[PBE+D3(BJ)] W3MoS8 (space group Pmm2), -1% biaxial strain in the (010) plane: cell parameter a = 3.121 angstrom, unit-cell edge length b = 12.16 angstrom, c lattice constant = 5.406 angstrom, D_calc = 7.318 g/cm^3, mean NN distance = 2.398 angstrom, shortest center-to-vertex distance in the W coordination polyhedron = 2.394 angstrom
[DFT-PBE] SnGeO4 (space group P2/c): cell parameter a = 4.617 angstrom, unit-cell edge length b = 5.600 angstrom, c lattice constant = 5.063 angstrom, D_calc = 6.484 g/cm^3, mean NN distance = 1.932 angstrom, conventional unit cell angle β = 92.61 deg
[r2SCAN+D3(BJ)] magnesium tin oxide MgSn5O6 (space group P4mm, #99), +0.75% (001) biaxial strain: cell parameter a = 3.849 angstrom, c lattice constant = 14.13 angstrom, D_calc = 5.662 g/cm^3, mean NN distance = 2.162 angstrom, shortest center-to-vertex distance in the Mg coordination polyhedron = 1.971 angstrom, distance from Mg to its farthest first-shell neighbor = 1.971 angstrom
[DFT-r2SCAN] lithium lanthanum titanium oxide LiLaTi2O6 (space group I-42m, #121), under an applied pressure of 3 GPa: cell parameter a = 5.359 angstrom, c lattice constant = 7.742 angstrom, D_calc = 5.042 g/cm^3, mean NN distance = 2.037 angstrom, shortest center-to-vertex distance in the La coordination polyhedron = 2.473 angstrom, distance from La to its farthest first-shell neighbor = 2.680 angstrom
[DFT-r2SCAN] titanium monoaluminide (space group P2/m, #10): cell parameter a = 4.565 angstrom, unit-cell edge length b = 3.094 angstrom, c lattice constant = 7.151 angstrom, D_calc = 3.853 g/cm^3, mean NN distance = 2.712 angstrom, conventional unit cell angle β = 106.6 deg [measured: TiAl (P4/mmm): density 3.9 g/cm³]
[r2SCAN+D3(BJ)] W4S3Se4Te (space group P3m1, #156), under an applied pressure of 2 GPa: cell parameter a = 3.255 angstrom, c lattice constant = 25.29 angstrom, D_calc = 9.125 g/cm^3, mean NN distance = 2.490 angstrom, shortest center-to-vertex distance in the Se coordination polyhedron = 2.511 angstrom, distance from Se to its farthest first-shell neighbor = 2.525 angstrom
[DFT-PBEsol] LiAuF6 (space group R-3), +1.6% biaxial strain in the (0001) plane (remark: doubtful): cell parameter a = 5.152 angstrom [measured: unstrained LiAuF6 (R-3): a = 4.995, c = 13.704 Å]
[rev-vdW-DF2] indium silver oxide InAgO (space group Pma2, #28), -0.8% uniaxial strain parallel to [010]: cell parameter a = 6.916 angstrom, unit-cell edge length b = 3.986 angstrom, c lattice constant = 8.313 angstrom, D_calc = 6.918 g/cm^3, mean NN distance = 2.149 angstrom, shortest center-to-vertex distance in the In coordination polyhedron = 2.164 angstrom